First-principles data

| Crystal | Symmetry | Method | Electronic permittivity by r2SCAN | experiment |
|---|---|---|---|---|
| orthorhombic Cu2ZnSiS4 | - | r2SCAN meta-GGA | 6.65 | - |
| tetragonal Cs2KZrOF5 | #107 | r2SCAN meta-GGA | 2.33 | - |
| monoclinic Ba5Sb2O2 | #9 | r2SCAN meta-GGA | 6.78 | - |
| monoclinic Tl3AgTe2 | #14 | r2SCAN meta-GGA | 15.65 | - |
| HgZnSe2 | I-42d | r2SCAN meta-GGA | 9.10 | - |
| orthorhombic AgCd2AlO4 | #31 | r2SCAN meta-GGA | 4.51 | - |
| triclinic CaSi7P10 | #1 | r2SCAN meta-GGA | 10.23 | - |
| monoclinic Li2BeSiO4 | #7 | r2SCAN meta-GGA | 2.67 | - |
| tetragonal ordered CdTe0.75Se0.25 | #121 | r2SCAN meta-GGA | 7.28 | - |
| tetragonal LaAuO | #129 | r2SCAN meta-GGA | 12.58 | - |
| gamma-InSe | #160 | r2SCAN meta-GGA | 7.22 | electronic permittivity 7 (layered, along c, reflectivity) |
| orthorhombic ordered CdTe0.25Se0.75 | #25 | r2SCAN meta-GGA | 6.85 | - |
| orthorhombic Y2HfO5 | #63 | r2SCAN meta-GGA | 3.57 | - |
| monoclinic YHfF7 | #4 | r2SCAN meta-GGA | 2.19 | - |
| orthorhombic Cu8SiS6 | #31 | r2SCAN meta-GGA | 9.29 | - |
| monoclinic ordered CuBSe0.5S1.5 | #5 | r2SCAN meta-GGA | 8.08 | - |